ordered Ga0.5Al0.5As (#156), neutral arsenic vacancy defect (VAs) (site 5 of 6), 36-atom cell by r2SCAN => mean outward relaxation of the nearest neighbours around the defect -0.219 Å, max. displacement of host atoms 0.297 Å
altaite (lead telluride), (001) face, 12.9 Å film by HSE06 => theoretical electronic band gap 1.5 eV [observed: bulk PbTe (rock salt, Fm-3m): band gap 0.31 eV (300 K)]
BiSbSe2Te (R3m) by PBEsol+D3(BJ) => E_f -0.2 eV/atom
(11-20) Ge5Si surface (#156), 6.0 Å film, hydrogen-capped by PBEsol => conduction band minimum below the vacuum level 3.4 eV
(100) Pb4SnS4Se surface (#107), 6.4 Å film by HSEsol => conduction band minimum below the vacuum level 4.0 eV
Ta3VO10 (#38), neutral tantalum vacancy defect (Va_Ta) (site 3 of 3), 28-atom cell, from the pure elements by LAK (remark: doubtful: it includes the strain energy of another functional's geometry) => defect formation energy 19.0 eV
ordered In0.5Ga0.5Se (#6), gallium-site cadmium (CdGa) (site 3 of 4), 1 in 8 by r²SCAN+D4 (remark: doubtful: it includes the strain energy of another functional's geometry) => ΔE_sub 0.9 eV
Ga5Al2As7 (#8) by PBEsol => cell length a 6.944 Å, b lattice parameter 4.009 Å, unit-cell parameter c 23.01 Å
(100) Ni3Cu surface (#139), 7.1 Å film by PBE => work function φ 4.8 eV
ordered Sn0.5Si0.5SSe (#5), under +3% of biaxial strain in the (001) plane ({110} on the underlying tetragonal axes) by MS2 => theoretical largest gap near EF 2.149 eV, theoretical highest occupied to lowest unoccupied eigenvalue gap 2.149 eV
Sn2SiGeO8 (Imm2) by PBEsol => calculated density 6.184 g/cm^3, mean nearest-neighbour distance 1.862 Å, cell length a 6.440 Å, b lattice parameter 6.470 Å, unit-cell parameter c 6.008 Å, average distance between Ge and its 6 nearest neighbours 1.929 Å
Fe2CoNi2 (#8) by MEAM (force field) => incompressibility 192 GPa
ThCo2As2, (100) slab, about 8 Å thick (on the ordered crystal's own axes), with Ni for the outermost Co by r2SCAN (remark: doubtful) => work function φ 4.1 eV
(110) zinc-blende mercury telluride surface, 4.6 Å film by PBE (remark: doubtful: it includes the strain energy of another functional's geometry) => specific surface energy 0.1 J/m^2
NbSeTe (P63mc), sheet, 5 layers by rev-vdW-DF2 => DOS within ~0.2 eV of EF 1.023 states/eV per atom
ZrSn3S8 (#166), sulfur-site phosphorus (PS) (next to 3 Sn), 1 in 16 by PBE (remark: doubtful: it includes the strain energy of another functional's geometry) => ΔE_sub 1.8 eV
(110) TaRuCoAl surface (#99), 4.4 Å film by revPBE => work function φ 4.5 eV
Ti3V2Ge3 (#193), vanadium-site tungsten (W_V), 1 in 8 by PBE => cell length a 7.478 Å, unit-cell parameter c 5.075 Å, mean distance between the dopant and its 8 nearest neighbours 2.642 Å, relative change in volume per atom 0.745 %
(010) Hf3WO8 surface (#65), 6.9 Å film by PBE => mean nearest-neighbour distance 1.989 Å, vertical distance between the film's topmost and bottommost nuclei 6.180 Å, minimum atomic pair distance r_min 1.861 Å
(11-20) HgSnN2 surface (#160), 7.1 Å film by PBEsol => theoretical electronic band gap 0.4 eV
MnP-type platinum monogermanide (#62) by PBE (remark: doubtful: it includes the strain energy of another functional's geometry) => E_f -0.4 eV/atom [observed: formation enthalpy -91 kJ/mol (by direct synthesis calorimetry)]
delta-WN (P-6m2), (11-20) surface, 10.0 Å film by r²SCAN+rVV10 => theoretical electronic band gap 0.0 eV
(110) β-lutetium pyrosilicate surface, 5.3 Å film by PBE => valence band maximum below the vacuum level 6.4 eV
TiVO4 (#65), neutral antisite vanadium on the titanium sublattice, 24-atom cell by LDA (remark: doubtful: the average over energy may be far from the value at the Fermi level itself, and can even change the other way) => DOS within ~0.4 eV of EF 0.475 states/eV per atom, spin polarization P close to the Fermi level 75.64 %